- tetragonal KBa4O5 [I4/m, tetragonal]: r²SCAN+rVV10 formation energy -2.5 eV per atom
- orthorhombic La5Sn2Bi2 [Cmce, orthorhombic]: r2SCAN formation energy -1.1 eV per atom
- hexagonal Zr5CSb3 [P6_3/mcm, hexagonal]: r2SCAN formation energy -0.9 eV per atom
- epsilon-Mn4N: r2SCAN formation energy -0.3 eV per atom [lab value: formation enthalpy = -31.2 kcal/mol (298 K)]
- orthorhombic SmRuH4 [Cmcm, orthorhombic]: HSE06+D3 formation energy -0.6 eV per atom
- rhombohedral Pd4Ga3Ge [R3, rhombohedral]: r2SCAN formation energy -0.6 eV per atom
- K2Bi8Se13 [C2/m]: r²SCAN+rVV10 formation energy -0.6 eV per atom
- trigonal Bi2Ga2Te5 [P-3m1, trigonal]: r²SCAN+rVV10 formation energy -0.2 eV per atom
- orthorhombic Ga5Sb3S3 [Pmm2, orthorhombic]: r²SCAN+rVV10 formation energy -0.4 eV per atom
- CeIr2P2 [P4/nmm]: r2SCAN formation energy -1.1 eV per atom
- zircon-type ScVO4: r2SCAN formation energy -3.1 eV per atom
- monazite-type NdAsO4: r2SCAN formation energy -2.6 eV per atom
- tetragonal Al2CS [I-42d, tetragonal]: r2SCAN formation energy -0.7 eV per atom
- tetragonal HfSiS [P4/nmm, tetragonal]: r²SCAN+rVV10 formation energy -1.3 eV per atom
- ScZr2Bi [Cmcm]: r2SCAN formation energy -0.5 eV per atom
- Pr7Hg3 [P63mc]: r2SCAN formation energy -0.3 eV per atom
- rhombohedral Sn4GeTe4Se [R3m, rhombohedral]: HSE06+D3 formation energy -0.3 eV per atom
- cubic CaSc3AsSe3 [Pm-3m, cubic]: r2SCAN formation energy -1.9 eV per atom
- Th3P4-type La3Se4: r2SCAN formation energy -2.3 eV per atom [lab value: formation enthalpy = -1.984 eV/atom (298 K)]